DFT-PBEsol predicts that bcc potassium metal (P = 4 GPa) has a volume of 44.8 A^3/atom. When K (Im-3m) at ambient pressure is measured, the volume is 75.62 Å³/atom (diffraction). DFT-PBEsol gives cubic magnesia (MgO) [Fm-3m] a volume of 9.4 A^3/atom. When MgO (Fm-3m) is measured, the volume is 9.33 Å³/atom (298 K, diffraction). CHGNet 0.3.0 (machine-learned potential) predicts that tetragonal TiAl2 [I4/mmm] (remark: doubtful: it relaxed to a cell whose proportions differ from the given one's by over 8%) has a volume of 16.1 A^3/atom. Experiment gives TiAl2 (Cmmm) a volume of 16.09 Å³/atom (diffraction). PET-OMAD-S (machine-learned potential) predicts that trigonal Ca3Cd2Hg [P-3m1] has a volume of 26.4 A^3/atom. DFT-PBEsol gives AuGa2 [Fm-3m] (-1.5% biaxial strain in the (001) plane) a volume of 18.6 A^3/atom. Measurements on unstrained AuGa2 (Fm-3m) find a volume of 18.57 Å³/atom (diffraction). DFT-PBEsol predicts that cubic Li8Se3S [Pm-3m] has a volume of 16.9 A^3/atom. WC predicts that delafossite copper indium oxide has a volume of 13.9 A^3/atom. Experiment gives it a volume of 13.60 Å³/atom (diffraction). PET-OMat-S+D3(BJ) (machine-learned potential) predicts that trigonal GaAlAs2 [P3m1] (P = 8 GPa) has a volume of 20.8 A^3/atom.